First-principles data

1. Fe₂SeTe in No. 164: DFT-PBEsol spin polarization near the Fermi level -40.02 %, largest on-site spin moment 2.741 μ_B
2. WZrSe₄ in No. 187, in the unit cell of WMoSe₄: DFT-r2SCAN theoretical bandgap energy 0.00 eV
3. Li₂NbOsN₆ in No. 148: DFT-PBEsol ΔEf 0.29 eV atom⁻¹
4. Al₈C₃Si₃ in No. 8, (001)-plane biaxial strain: +1%: DFT-PBE (remark: doubtful) ΔE vs. the undeformed cell 1.818 meV per atom
5. Ce2ZrO6 in Immm: DFT-PBE total (electronic + ionic) dielectric constant 64.0
6. FeMoPBi in No. 6: DFT-PBE ΔEf 0.04 eV atom⁻¹
7. Re₂AlB₂ in No. 65: DFT-PBE theoretical bandgap energy 0.00 eV
8. MgPbO₃ in No. 161: r2SCAN+rVV10 (remark: doubtful) hole effective mass (harmonic mean over directions) 1.841 m_e
9. gallium selenide, sheet: DFT-HSE06 valence band maximum below the vacuum level 6.37 eV
10. BaAlPb in No. 187: DFT-r2SCAN cell volume per atom 33.8 Å3/atom
11. CdPbS2 in Pmmn: DFT-PBEsol (remark: without LO-TO splitting) highest optical phonon frequency at Γ 252 1/cm
12. YScAlN₃ in No. 8: DFT-r2SCAN ΔEf -1.72 eV atom⁻¹
13. HgMg₃S₄ in No. 156: SevenNet-0 (machine-learned potential) lowest optical-branch frequency at the BZ center (negative for an imaginary mode) 38.21 1/cm
14. InB₅N₅Sb in No. 156: r2SCAN+rVV10 average DOS within approximately ±0.4 eV of the Fermi level 0.181 states/eV per atom
15. In₃SbP₂ in No. 9: revTPSS (remark: doubtful: it includes the strain energy of another functional's geometry) ΔEf -0.09 eV atom⁻¹
16. Cs₅Cl₃Br₂ in No. 65: MACE-MPA-0 (machine-learned potential) isotropic shear modulus μ (Hill approximation) 6.50 GPa, Hill-averaged Young's modulus 16.94 GPa
17. WMoP2I2 in Pmc21, +2% uniaxial strain along [001], other dimensions held: rev-vdW-DF2 average DOS within approximately ±0.4 eV of the Fermi level 0.612 states/eV per atom, ΔE vs. the undeformed cell 3.317 meV per atom, stress along the uniaxial loading direction (positive for tension) 2.442 GPa
18. SrCaHf₂O₆ in No. 25: WC theoretical minimum direct energy gap 3.831 eV
19. TaNb₂WC₂ in No. 156, under biaxial strain of -3% in the (0001) plane, other dimensions fixed: MACE-MPA-0 (machine-learned potential) ΔE vs. the undeformed cell 53.62 meV per atom, average of the two in-plane principal stresses (tension taken as positive) -23.27 GPa
20. Ga₂Al₂PSb₃ in No. 6, (001)-plane biaxial strain: +2.25%: DFT-r2SCAN cell volume per atom 27.7 Å3/atom
21. beta-molybdenum digermanide: PET-OMat-S (machine-learned potential) cell volume per atom 15.4 Å3/atom; vs experimental value: MoGe2 (Pnma): volume = 15.65 Å³/atom (diffraction)
22. Ge₄SSe₇ in No. 6: rev-vdW-DF2 cell volume per atom 23.0 Å3/atom
23. titanium dioxide(B), +3.6% uniaxial deformation along [010], cell otherwise fixed: GFN1-xTB (tight binding) (remark: doubtful) hole effective mass (harmonic mean over directions) 4.145 m_e; vs experimental value: unstrained TiO2 (anatase, I41/amd): hole mass = 0.8 m_e (298 K)
24. barium titanate in No. 87, (001)-plane biaxial strain: +2%: DFT-PBE (remark: doubtful) hole effective mass (harmonic mean over directions) 2.261 m_e
25. Ge2As2Te5 in P3m1: DFT-PBEsol (remark: doubtful: it includes the strain energy of another functional's geometry) ΔEf 0.00 eV atom⁻¹
26. Pb2SbNbTe6 in P-3m1: DFT-r2SCAN theoretical bandgap energy 0.00 eV
27. NaO₃I in No. 198: DFT-PBEsol cell volume per atom 15.6 Å3/atom; vs experimental value: NaO3I (Pna21): volume = 14.94 Å³/atom (diffraction)
28. In₄SeS₃ in No. 156: DFT-r2SCAN theoretical minimum direct energy gap 1.056 eV
29. Zn₄SeS₃ in No. 215, 15 GPa: GW (G₀W₀@PBE) theoretical bandgap energy 3.27 eV
30. antimony selenide, sheet: PET-OMat-S (machine-learned potential) mean in-plane stiffness (2D Young's modulus) 50.51 N/m
31. Zr₂SiGe in No. 71: DFT-PBE theoretical bandgap energy 0.00 eV
32. RuAl₂ in No. 139: SCAN (remark: without LO-TO splitting) highest optical phonon frequency at Γ 463 1/cm